DFT results

r2SCAN meta-GGA gives tetragonal TaVFe<sub>2</sub>Sb<sub>2</sub> (P-4m2) a V/N of 16.8 Å^3/atom. r2SCAN meta-GGA gives trigonal Li<sub>5</sub>TlB<sub>4</sub> (P-3m1) a V/N of 13.8 Å^3/atom. r2SCAN+rVV10 gives tetragonal Ag<sub>2</sub>BaSiTe<sub>4</sub> (I-42m) a V/N of 31.5 Å^3/atom. DFT (PBE) gives monoclinic BiNbO<sub>4</sub> (P2/c) a V/N of 13.6 Å^3/atom. In the lab, BiNbO4 (P-1) shows a volume of 13.55 Å³/atom (diffraction).